A sheet of SnPtS4 (C2/m) (1 layer) was studied in LDA, where its electron affinity equals 5.2 eV.

In experiments on SnO2 (P42/mnm), the electron affinity is 4.45 eV. Within PW91, the (100) face of rutile SnO2 (No. 136) (film 9.5 angstroms in thickness) is found to have an electron affinity of 6.5 eV.

A sheet of ordered GaSe0.5S0.5 was studied in PBE, where its electron affinity equals 4.0 eV.

The (11-20) face of PbHgS2 (No. 160) (film 4.1 angstroms in thickness) was studied in r²SCAN, where its electron affinity equals 3.2 eV.

Within revTPSS, the (11-20) face of ordered AlP0.5As0.25Sb0.25 (No. 160) (film 6.1 angstroms in thickness) is found to have an electron affinity of 5.0 eV.

The (010) face of TaNbO5 (No. 8) (film 9.6 angstroms in thickness) was studied in PBEsol, where its electron affinity equals 4.1 eV.

The (100) face of beta-CuAlO2 (film 5.2 angstroms in thickness) was studied in PBEsol, where its electron affinity equals 3.8 eV.

Within PBE0@PBE, a sheet of GaS (No. 186) (1-layer-thick film) is found to have an electron affinity of 3.2 eV.

A sheet of Nb2SeS3Br4 (No. 8) (N = 3 layers) was studied in r²SCAN+rVV10, where its electron affinity equals 4.3 eV.

Within PBE, the (100) face of Cs2PdI2F4 (No. 12) (film 8.8 angstroms in thickness) is found to have an electron affinity of 4.9 eV.

In experiments on GeS (Pnma), the electron affinity is 4.11 eV (photoemission ionisation energy minus band gap). A sheet of orthorhombic GeS (No. 62) (N = 4 layers) was studied in rev-vdW-DF2, where its electron affinity equals 3.8 eV.

A sheet of ordered SbSBr0.5I0.5 (No. 31) (N = 2 layers) was studied in PBE+D3(BJ), where its electron affinity equals 4.0 eV.

Within PBE, the (11-20) face of ordered Sr0.5Ca0.5S0.5Te0.5 (No. 160) (film 8.8 angstroms in thickness) is found to have an electron affinity of 2.4 eV.

Within PW91, the (11-20) face of B2NP (No. 160) (film 8.7 angstroms in thickness) is found to have an electron affinity of 4.6 eV.

Experimentally, InSb (phase not stated) has an electron affinity of 4.59 eV (77 K). The (10-10) face of wurtzite InSb (No. 186) (film 15.9 angstroms in thickness) was studied in r²SCAN, where its electron affinity equals 4.1 eV.

The (11-20) face of AlBP2 (No. 156) (film 13.9 angstroms in thickness) was studied in PBE, where its electron affinity equals 4.1 eV.